First-principles data

PET-OMAD-S (machine-learned potential) run on Bi2O2Se (I4/mmm, No. 139), (110) in-plane biaxial strain of +1.2% finished: volume per atom = 18 Å^3/atom [measured: unstrained Bi2O2Se (I4/mmm): volume 18.49 Å³/atom (diffraction)]
DFT-PBEsol run on ordered Sc0.5In0.25Al0.25N (R3m, No. 160), (0001) in-plane biaxial strain of +1% finished: CBM effective mass = 0.44 m₀
DFT-PBEsol run on WO3 (P4/nmm), +3% uniaxial strain along [110], other dimensions held finished: strain energy per atom = 20.02 meV/atom, uniaxial tensile stress (negative in compression) = 15.20 GPa
r2SCAN+SOC run on Zr3Al3C5 (P6_3/mmc, No. 194) finished: enthalpy of formation = -0.7 eV/atom
DFT (LDA) run on BaGeF6 (R-3m, No. 166), (0001) in-plane biaxial strain of +2.4% finished: theoretical E_g = 5.3 eV
optB88-vdW run on GeScInSe4 (I-4m2), -3% uniaxial strain along [001], other dimensions held finished: theoretical E_g = 0.0 eV
DFT-PBE run on TmAu (Pm-3m, No. 221), using the TmHg cell parameters (remark: doubtful: the average over energy may be far from the value at the Fermi level itself, and can even change the other way) finished: D(E) averaged from about 0.2 eV below to about 0.2 eV above E_F = 4.250 states/eV per atom, ⟨v_F⟩ = 1.210 10⁵ m/s, spin polarization near the Fermi level = -83.17 %
DFT-PBE run on WMo3Te8 (Imm2) (remark: doubtful) finished: CBM effective mass = 0.49 m₀